Computed values

| Crystal | Symmetry | Case | Theory | Remark | Result | experiment |
|---|---|---|---|---|---|---|
| cubic sodium chlorate | - | - | r²SCAN | - | static ε_r 5.1 | static permittivity = 5.9 (G0_3, at 1.6 MHz) |
| Zr5Ge3 | P63/mcm, #193 | - | B3LYP | - | V/N 20.3 Å^3/atom | - |
| hübnerite (manganese(II) tungstate) | - | on the r2SCAN+U structure | HSE | - | theoretical energy band gap 3.34 eV | - |
| alpha-strontium metasilicate | - | - | B3LYP | - | theoretical minimum direct band gap 6.71 eV | - |
| 2H-molybdenum diselenide | - | - | vdW-DF-cx | - | orientation-averaged shear modulus G 38.1 GPa; isotropic Young's modulus 91.6 GPa; isotropic transverse contraction ratio 0.203; single-crystal elastic constant C11 185 GPa; single-crystal elastic constant C12 42.4 GPa; single-crystal elastic constant C13 12.4 GPa | C11 = 191 GPa (single crystal, micro-Brillouin light scattering), C12 = 49 GPa (single crystal, micro-Brillouin light scattering) |
| scheelite-type BaWO4 | I41/a | - | r²SCAN | - | ΔH_f -2.88 eV atom⁻¹ | formation enthalpy = -1703 kJ/mol (298 K) |
| Ba2HgS5 | Pnma, #62 | - | r²SCAN+rVV10 | - | energy required to separate the solid into free neutral atoms 3.95 eV atom⁻¹ | - |
| NaGe3P3 | Pmc21, #26 | on the r2SCAN structure | HSE06 with spin-orbit coupling | - | theoretical minimum direct band gap 2.07 eV | - |
| double perovskite Ba2MgWO6 | Fm-3m | - | GGA-PBE | of the electrons alone, at long wavelengths | refractive index 2.13; refractive index anisotropy (Δn) 0.000 | - |
| rhombohedral bismuth | - | - | r²SCAN+D4 | - | longitudinal sound speed 2.35 km/s; transverse speed of sound 1.28 km/s; Debye characteristic temperature 122 K | longitudinal speed of sound = 2.18 km/s (plate (bulk) velocity), transverse speed of sound = 1.1 km/s (polycrystal, 293 K), Debye temperature = 119 K (low-temperature value) |
| palmierite-type barium orthovanadate | - | - | r²SCAN | - | unit cell dimension a 5.790 Å; c 21.344 Å | a = 5.762, c = 21.29 Å (Sr3(PO4)2 type, single crystal, X-ray diffraction) |
| fluorite cadmium(II) fluoride | - | - | r²SCAN | - | incompressibility 113 GPa | bulk modulus = 105.4 GPa (adiabatic) |